Calculations on monoclinic BeMnSiO$_{4}$ (Pc) with r2SCAN+U yield a volume of 11 Å^3/atom. Calculations on Fe4O3(PO4)2 (P-1) with PBE yield a volume of 14 Å^3/atom. Calculations on orthorhombic Zr$_{2}$FeSb$_{2}$ (Pmc2$_{1}$) with r2SCAN yield a volume of 22 Å^3/atom. Calculations on TiBr3 (Cmcm) with r2SCAN+U+rVV10 yield a volume of 29 Å^3/atom. In experiments on TiBr3 (R-3), the volume is 28.21 Å³/atom (diffraction). Calculations on NiGa (P213) with r2SCAN+rVV10 yield a volume of 12 Å^3/atom. Measurements on NiGa (Pm-3m) find a volume of 12.09 Å³/atom (diffraction). Calculations on ZnTa2S4 (Pnnm) with r2SCAN yield a volume of 17 Å^3/atom. With r2SCAN, we obtain for monoclinic NbSeBr (C2/m) a volume of 25 Å^3/atom. Calculations on hexagonal NbBeSi (P6$_{3}$/mmc) with r2SCAN yield a volume of 13 Å^3/atom. With r2SCAN, we obtain for rutile FeO$_{2}$ a volume of 10 Å^3/atom. When FeO2 (P1) is measured, the volume is 14.21 Å³/atom (diffraction). With r2SCAN, we obtain for DyB2C2 (P4/mbm) a volume of 10 Å^3/atom. In the lab, DyB2C2 (P4/mbm) shows a volume of 10.11 Å³/atom (diffraction). Calculations on SiH3Cl (Cmc21) with r2SCAN+D4 yield a volume of 16 Å^3/atom. With r2SCAN+rVV10, we obtain for tetragonal KBiTi$_{2}$O$_{6}$ (P4mm) a volume of 12 Å^3/atom. With r2SCAN, we obtain for hexagonal RbNiFeF$_{6}$ (P-6m2) a volume of 16 Å^3/atom. Calculations on monoclinic KNaCr$_{2}$F$_{6}$ (Pc) with PBE yield a volume of 14 Å^3/atom. Calculations on monoclinic Na$_{2}$CoFe$_{2}$O$_{5}$ (P2$_{1}$) with r2SCAN yield a volume of 13 Å^3/atom. Calculations on monoclinic Mn$_{2}$MoCl$_{7}$ (C2) with r2SCAN+rVV10 yield a volume of 23 Å^3/atom. Calculations on monoclinic Ni$_{3}$O$_{4}$ (C2/m) with r2SCAN+U yield a volume of 10 Å^3/atom. With HSE06, we obtain for trigonal K$_{3}$YIr$_{2}$O$_{9}$ (P-3m1) a volume of 13 Å^3/atom. Calculations on Rb2TlPdCl5 (P4/nmm) with r2SCAN yield a volume of 31 Å^3/atom. With r2SCAN, we obtain for orthorhombic Ce$_{2}$Rh$_{3}$PtSi$_{4}$ (Ibam) a volume of 17 Å^3/atom. With r2SCAN+U, we obtain for kutnahorite (CaMn(CO$_{3}$)$_{2}$) a volume of 11 Å^3/atom. Calculations on triclinic Li$_{2}$PdF$_{5}$ (P-1) with r2SCAN yield a volume of 11 Å^3/atom. With r2SCAN, we obtain for scheelite-type BaMoO$_{4}$ a volume of 17 Å^3/atom. Measurements on it find a volume of 16.67 Å³/atom (298 K, diffraction). Calculations on orthorhombic Cs$_{3}$TaS$_{4}$ (Pnma) with r2SCANh yield a volume of 37 Å^3/atom. When it is measured, the volume is 35.46 Å³/atom (153 K, diffraction).